According to DFT (PBE), NaCrSe2 (Fd-3m) has a mean atomic volume of 20.7 Å³/atom. Measurements on NaCrSe2 (R-3m) find a volume of 20.34 Å³/atom (4 K, diffraction).

At the r2SCAN+rVV10 level, Cs4Sb2S5 (C2) shows a mean atomic volume of 38.3 Å³/atom.

According to DFT (r2SCAN), TiCuAl (P63/mmc) has a net magnetization of 0.00 Bohr magnetons per atom.

According to hybrid DFT (HSE06), LiV3O4 (I4/mmm) has a mean atomic volume of 9.2 Å³/atom.

At the DFT (r2SCAN) level, KNaNi2F6 (Pmc21) shows a density ρ of 4.00 g/cc, an energy above the convex hull of competing phases of 23 meV atom⁻¹ and a cohesive energy Ec of 4.24 eV/atom.

At the DFT (PBE) level, orthorhombic VIr shows a net magnetization of 0.00 Bohr magnetons per atom.

At the hybrid DFT (HSE06) level, Li4NF (P4/nbm) shows a calculated band gap of 2.81 eV.

At the r2SCAN+U+rVV10 level, CoTeO4 (I41md) shows a calculated band gap of 0.00 eV. Experimentally, CoTeO4 (dirutile-type monoclinic, P21/c) has a band gap of 2.42 eV (optical absorption spectroscopy).

According to DFT (r2SCAN), BaAg2SiS4 (I-42m) has a density ρ of 4.59 g/cc, an energy above the convex hull of competing phases of -29 meV atom⁻¹ and a cohesive energy Ec of 4.09 eV/atom.

According to r2SCAN+U, CoTeCl5F (P1) (remark: the magnetic order is undecided) has a maximum atomic magnetic moment μ_max of 2.59 μ_B, a magnetisation μ0M of 0.17 T and an energy of the lowest non-ferromagnetic order relative to the ferromagnetic state of 0.0 meV per magnetic atom.

At the hybrid DFT (HSE06) level, Li2Fe3SbO8 (Cm) shows a maximum atomic magnetic moment μ_max of 3.92 μ_B, a magnetisation μ0M of 0.39 T and an energy of the lowest non-ferromagnetic order relative to the ferromagnetic state of -90 meV per magnetic atom.

According to r2SCAN+U, Be2WMoO8 (P3221) has a density ρ of 4.11 g/cc and an energy above the convex hull of competing phases of 27 meV atom⁻¹.

According to DFT (r2SCAN), BaAs2O6 (C2/c) has a mean atomic volume of 14.2 Å³/atom.

At the r2SCAN+rVV10 level, AgHgOBr (P21/c) shows an enthalpy of formation of -0.42 eV/atom.

At the DFT (r2SCAN) level, osmium tetrafluoride (Fdd2) shows an enthalpy of formation of -1.77 eV/atom.

At the r2SCAN+D4 level, arsenic trioxide (Pc) shows a density ρ of 4.11 g/cc. Measurements on As2O3 (cubic (arsenolite), Fd-3m) find a density of 3.89 g/cm³.

According to r2SCAN+U, CoI6 (I-4) has a density ρ of 2.85 g/cc.

According to DFT (PBEsol), TlCrO2 (R-3m) has a net magnetization of 0.65 Bohr magnetons per atom.

According to DFT (r2SCAN), NaMgCd3P3 (R-3m) has a density ρ of 4.42 g/cc, an energy above the convex hull of competing phases of 1 meV atom⁻¹ and a cohesive energy Ec of 2.43 eV/atom.

At the DFT (r2SCAN) level, Sc2O2S (P63/mmc) shows an enthalpy of formation of -3.34 eV/atom. Experiment gives Sc2O2S (P63/mmc) a formation enthalpy of -1828 kJ/mol (hexagonal, 298 K).

According to DFT (PBE), ZnF2 (P-3m1) has a density ρ of 3.80 g/cc, an energy above the convex hull of competing phases of 66 meV atom⁻¹ and a cohesive energy Ec of 3.37 eV/atom. Measurements on ZnF2 (P42/mnm) find a cohesive energy of 3.63 eV per atom (heats of formation). Measurements on ZnF2 (tetragonal, P42/mnm) find a density of 4.84 g/cm³.

According to DFT (r2SCAN), NaLiTe (Pnma) has a B0 of 26 GPa.

At the hybrid DFT (HSE06) level, potassium tetrachloropalladate(II) (I4/mmm) shows a calculated band gap of 3.22 eV. When K2PdCl4 (P4/mmm) is measured, the optical gap is 1.83 eV (single crystal, 8 K, optical absorption).

According to DFT (PBE), perovskite-type Sc3InB has a mean atomic volume of 20.6 Å³/atom. In the lab, Sc3InB (Pm-3m) shows a volume of 18.96 Å³/atom (diffraction).